{"formula": "Ba1 O2 Sn1", "sg": "P4mm, #99", "xc": "rev-vdW-DF2", "calculated direct band gap [eV]": 1.195}
{"formula": "BCT-ZnO", "xc": "HSE06@PBE", "calculated direct band gap [eV]": 2.476, "measured": "ZnO (P63mc): band gap = 3.4 eV"}
{"formula": "MgGeTe3", "sg": "Pm", "case": "+2.4% biaxial strain in the (001) plane, other dimensions held", "xc": "PBE0", "calculated direct band gap [eV]": 1.648}
{"formula": "Mo1 S2 Te2 W1", "sg": "P3m1, #156", "case": "-0.75% biaxial strain in the (0001) plane", "xc": "LDA", "remark": "doubtful: the gap is so narrow that the bands may be crossed or inverted", "calculated direct band gap [eV]": 1.357}
{"formula": "Ba1 O6 Sn1 Ti2", "sg": "I4mm, #107", "xc": "HSE06", "calculated direct band gap [eV]": 3.818}
{"formula": "Bi2Al4O9", "sg": "Pbam", "case": "-1% biaxial strain in the (001) plane", "xc": "PBE0@PBE", "calculated direct band gap [eV]": 4.650}
{"formula": "Ag1 Cl1", "sg": "F-43m, #216", "case": "+1% uniaxial strain along [110]", "xc": "GW (G₀W₀@PBE)", "calculated direct band gap [eV]": 2.802, "measured": "unstrained Ag1 Cl1 (Fm-3m): smallest direct gap = 5.15 eV"}
{"formula": "S5 Se1 Sn3", "sg": "P3m1, #156", "case": "+2% uniaxial strain along [11-20], other dimensions held", "xc": "PBE+D3", "calculated direct band gap [eV]": 0.912}
{"formula": "Co1 Cu1 N4 Sr4", "sg": "C2/m, #12", "case": "+1% biaxial strain in the (001) plane", "xc": "GGA-PBEsol", "remark": "doubtful: the gap is so narrow that the bands may be crossed or inverted", "calculated direct band gap [eV]": 0.157}
{"formula": "4H-CdTe", "sg": "P63mc", "xc": "PBE+D3(BJ)", "calculated direct band gap [eV]": 0.810, "measured": "CdTe (cubic, F-43m): band gap = 1.45 eV"}
{"formula": "cinnabar-type HgSe", "xc": "GGA-PBEsol", "calculated direct band gap [eV]": 0.623, "measured": "HgSe (F-43m): band gap = 0.0 eV (zero-gap material)"}
{"formula": "ScPb2NbO6", "sg": "Pmm2", "xc": "HSE06", "calculated direct band gap [eV]": 3.489, "measured": "ScPb2NbO6 (alloy, Pm-3m): band gap = 3.2 eV (optical absorption edge)"}